Simulation summary

DFT (LDA) gives MnP-type NiSi [Pnma] (-0.8% biaxial strain in the (010) plane) a volume of 11.4 Å³ per atom. Experimentally, unstrained NiSi (Pnma) has a volume of 12.15 Å³/atom (diffraction).
PBEsol+D3(BJ) gives CdAs2 [I4122] (-1% biaxial strain in the (001) plane) a volume of 23.1 Å³ per atom.
MS2 predicts that SrPd$_2$Ge$_2$ [I4/mmm] has a volume of 19.7 Å³ per atom.
DFT (PBE) gives Mg$_2$CuO$_3$ [Immm] a volume of 9.6 Å³ per atom.
DFT (PBE) gives PdCo$_3$GeSi$_3$ [R3] a volume of 12.1 Å³ per atom.
DFT (PBEsol) predicts that TaWCO [P3m1] has a volume of 12.5 Å³ per atom.
PET-OMAD-S+D3(BJ) (machine-learned potential) predicts that SnF4 [I4/mmm] (-1.6% biaxial strain in the (001) plane) has a volume of 12.7 Å³ per atom. When unstrained SnF4 (I4/mmm) is measured, the volume is 13.01 Å³/atom (diffraction).
DFT (PBE) predicts that Tm$_2$Co$_2$Sn [Pbam] has a volume of 19.2 Å³ per atom.
DFT (PBE) predicts that PbSnSbBi [R3m] has a volume of 34.7 Å³ per atom.
PET-MAD-S 1.6 (machine-learned potential) predicts that hafnium oxide (HfO$_2$) [Pbca] has a volume of 11.6 Å³ per atom. In experiments on it, the volume is 11.04 Å³/atom (diffraction).
DFT (PBEsol) gives TiSiC$_2$ [P3m1] (biaxially strained by -1% in the (11$\bar{2}$0) plane) a volume of 11.5 Å³ per atom.
PBE+D3(BJ) gives AlB5Sb6 [Amm2] a volume of 23.0 Å³ per atom.
PW91 predicts that Cu3Au-type Pt$_3$Pb has a volume of 17.9 Å³ per atom. Measurements on it find a volume of 16.71 Å³/atom (diffraction).
PET-MAD-S 1.6 (machine-learned potential) gives Cd$_2$HgZn$_2$S$_5$ [Cm] a volume of 23.0 Å³ per atom.
DFT (PBEsol) predicts that FePdB2 [Pmc21] has a volume of 8.9 Å³ per atom.
optB88-vdW predicts that TaSi [Cmmm] has a volume of 15.9 Å³ per atom.
DFT (PBE) predicts that PdNi$_3$Si$_2$ [P$\bar{3}$m1] (external pressure of 6 GPa) has a volume of 11.6 Å³ per atom.
GFN1-xTB (tight binding) predicts that WMoSe$_4$ [P$\bar{6}$m2] (biaxially strained by -1.2% in the (0001) plane) has a volume of 18.9 Å³ per atom.
DFT (PBE) predicts that TaSiCSn [P3m1] has a volume of 16.3 Å³ per atom.
rigid-ion Morse (force field) gives polar orthorhombic zirconia (biaxially strained by -3% in the (001) plane) a volume of 11.0 Å³ per atom. Measurements on unstrained ZrO2 (Pca21) find a volume of 11.28 Å³/atom (diffraction).
DFT (LDA) predicts that Ba2ScTaO6 [Fm-3m] has a volume of 13.5 Å³ per atom.
PET-MAD-S 1.6+D3(BJ) (machine-learned potential) gives W$_3$MoS$_8$ [P$\bar{6}$m2] (biaxially strained by -2.25% in the (0001) plane) a volume of 17.3 Å³ per atom.
Stillinger-Weber (force field) gives CdZn$_7$S$_6$Te$_2$ [P3m1] (biaxially strained by +0.5% in the (11$\bar{2}$0) plane) a volume of 22.9 Å³ per atom.
TPSS predicts that Al$_5$PAs$_4$ [Cm] has a volume of 22.7 Å³ per atom.